Computed values

A neutral missing Na atom (v_Na) in NaBiTi₂O₆ (R3, no. 146) (40-atom supercell) was studied in GGA-PBEsol, where its highest spin magnetic moment among all atomic sites equals 0.146 μ_B. Within r2SCAN meta-GGA, a Zr-on-Y substitution (Zr_Y) in YSeF (P-6m2, no. 187) (1 in every 8 substituted) is found to have a highest spin magnetic moment among all atomic sites of 0.392 μ_B. LiLa₂RuO₆ (C2/m, no. 12) was studied in AM05 (remark: not the ground state), where its highest spin magnetic moment among all atomic sites equals 1.884 μ_B. Measurements on LiLa2RuO6 (P21/c) find an ordered moment of 2.2 μB (powder, for Ru, neutron diffraction). Pb₂HfRuO₆ (I4/m, no. 87) was studied in HSE06 hybrid DFT, where its highest spin magnetic moment among all atomic sites equals 1.483 μ_B. Within PBEsol+U, ZnCrAlS₄ (Imma, no. 74) is found to have a highest spin magnetic moment among all atomic sites of 3.196 μ_B. Within GGA-PBEsol, BaCuCoF₆ (C2, no. 5) is found to have a highest spin magnetic moment among all atomic sites of 2.750 μ_B. YH₆Cu₃O₆Cl₃ (P-3m1, no. 164) was studied in r2SCAN+D3(BJ) (remark: not the ground state), where its highest spin magnetic moment among all atomic sites equals 0.712 μ_B. Cs₂NiCl₅ (I4mm, no. 107) was studied in r2SCAN+rVV10, where its highest spin magnetic moment among all atomic sites equals 0.851 μ_B. Within r2SCAN meta-GGA, a Hf-on-Y substitution (Hf_Y) in β-Y₂Si₂O₇ (1 in every 6 substituted) (remark: doubtful: differences from other cells or methods may come from unequal k-meshes, smearings or other settings) is found to have a highest spin magnetic moment among all atomic sites of 0.332 μ_B. Within HSE12, RuTlTeO₆ (P312, no. 149) is found to have a highest spin magnetic moment among all atomic sites of 1.220 μ_B. Eu₂H₃Br (P-3m1, no. 164) was studied in GGA-PBEsol, where its highest spin magnetic moment among all atomic sites equals 6.621 μ_B. Within r2SCAN-L, K2UF6 (P-62m) is found to have a highest spin magnetic moment among all atomic sites of 1.970 μ_B.